Computed values

formula  symmetry  system  method  remark  result  measured
chalcopyrite CuGaTe2  I-42d  -0.5% uniaxial strain along [110]  DFT (PBEsol)  -  harmonic average of the effective mass of holes over crystal directions 0.097 m0; E_strained − E_unstrained 0.155 meV/atom; longitudinal stress in uniaxial tension (+) or compression (−) -0.372 GPa  CuGaTe2 (I-42d): hole mass = 0.65 m_e (powder, doped, 300 K, density-of-states mass from measured Seebeck and Hall data)
Li2V2Se3S  P3m1  -  optB88-vdW  -  harmonic average of the effective mass of holes over crystal directions 1.255 m0  -
Y2H2FBr3  P3m1  -  MVS  -  harmonic average of the effective mass of holes over crystal directions 1.970 m0  -
BaAs2O6  C2/c  -  DFT (PBEsol)  doubtful  harmonic average of the effective mass of holes over crystal directions 1.752 m0  -
Mg2PbO4  C2/m  -  hybrid DFT (HSE06)  doubtful  harmonic average of the effective mass of holes over crystal directions 0.871 m0  -
BaBi2ZrO6  R3  -  DFT (PBEsol)  doubtful  harmonic average of the effective mass of holes over crystal directions 1.801 m0  -
CuPt-ordered GaP0.5As0.5  R3m  P = 0.5 GPa  GLLB-SC  -  harmonic average of the effective mass of holes over crystal directions 0.181 m0  -
Cs2NaGaBr6  Fm-3m  -  hybrid DFT (HSE06)  doubtful  harmonic average of the effective mass of holes over crystal directions 1.340 m0  -
Mg3SSe2  P3m1  -  MVS  -  harmonic average of the effective mass of holes over crystal directions 0.873 m0  -
orthorhombic barium metasilicate  -  P = 3 GPa  DFT (r2SCAN)  -  harmonic average of the effective mass of holes over crystal directions 6.566 m0  -
wurtzite zinc monoselenide  P63mc  -  DFT (r2SCAN)  -  harmonic average of the effective mass of holes over crystal directions 0.342 m0  ZnSe (zincblende, F-43m): hole mass = 0.6 m_e (300 K)
CsRbK2Cl4  P2/m  -  WC  doubtful  harmonic average of the effective mass of holes over crystal directions 1.792 m0  -
In2AlP2As  P3m1  biaxially strained by +1.6% in the (0001) plane, cell otherwise fixed  LAK  -  harmonic average of the effective mass of holes over crystal directions 0.255 m0  -
ZnY2GeN4  I-42m  -  DFT (PBEsol)  -  harmonic average of the effective mass of holes over crystal directions 1.492 m0; G_H 29.21 GPa; polycrystalline Young's modulus (Hill) 81.38 GPa; elastic stiffness c11 157.6 GPa; elastic stiffness c12 112.2 GPa  -
MgCu2SiTe3S  Pc  -  mBJ  doubtful  harmonic average of the effective mass of holes over crystal directions 0.707 m0  -
Sr2BiSbO6  R-3  -  PBEsol+D3  -  harmonic average of the effective mass of holes over crystal directions 1.250 m0  -
Na2ScSbSe2S2  P2/m  -  DFT-LDA  -  harmonic average of the effective mass of holes over crystal directions 0.337 m0  -
TeAsBr  P3m1  -  DFT-LDA  -  harmonic average of the effective mass of holes over crystal directions 0.703 m0  -
VNbO5  P4/nmm  +1.5% strain along [100], no Poisson relaxation  r2SCAN+D3(BJ)  -  harmonic average of the effective mass of holes over crystal directions 2.304 m0; E_strained − E_unstrained 1.570 meV/atom; longitudinal stress in uniaxial tension (+) or compression (−) 3.048 GPa  -
HfGeSi2O8  Pm  -  DFT (r2SCAN)  -  harmonic average of the effective mass of holes over crystal directions 1.602 m0  -
CuGaSi2O6  R3  P = 20 GPa  DFT (PBEsol)  doubtful  harmonic average of the effective mass of holes over crystal directions 3.791 m0  -
ZrP2O6H2  P-3m1  biaxial ε_∥ = +1.6%, (0001) plane  HSE06+D3  doubtful  harmonic average of the effective mass of holes over crystal directions 1.904 m0  -
Al3GaBP5  Cm  +2% uniaxial strain along [001], other dimensions held  DFT (r2SCAN)  -  harmonic average of the effective mass of holes over crystal directions 0.300 m0; E_strained − E_unstrained 3.685 meV/atom; longitudinal stress in uniaxial tension (+) or compression (−) 3.203 GPa  -
monoclinic tetrathiafulvalene (C6H4S4)  -  biaxial ε_∥ = +1.5%, (001) plane  rVV10  -  harmonic average of the effective mass of holes over crystal directions 2.312 m0  -
IrTeBr  C2/m  -  rev-vdW-DF2  -  harmonic average of the effective mass of holes over crystal directions 0.711 m0  -
InSeI  P3m1  -  HSEsol  doubtful  harmonic average of the effective mass of holes over crystal directions 1.114 m0  -
sodium hydroselenide (NaHSe)  P21/m  [001]–[010] shear strain: +1.5%  optB86b-vdW  -  harmonic average of the effective mass of holes over crystal directions 0.672 m0  -
yttrium oxide bromide (YOBr)  P4/nmm  -  rev-vdW-DF2  -  harmonic average of the effective mass of holes over crystal directions 0.976 m0  -
Mg3Cd3Se4Te2  P3m1  -  DFT (r2SCAN)  -  harmonic average of the effective mass of holes over crystal directions 0.369 m0; G_H 15.48 GPa; polycrystalline Young's modulus (Hill) 41.77 GPa; elastic stiffness c11 71.59 GPa; elastic stiffness c12 35.49 GPa  -
C6H6In2F2O4  P-1  at 1 GPa  rVV10  doubtful  harmonic average of the effective mass of holes over crystal directions 2.556 m0  -
antimony(V) chloride (SbCl5)  P63/mmc  -  vdW-DF-cx  doubtful  harmonic average of the effective mass of holes over crystal directions 4.784 m0  -
ScIn3S6  R-3  -  DFT (PBEsol)  doubtful  harmonic average of the effective mass of holes over crystal directions 0.876 m0  -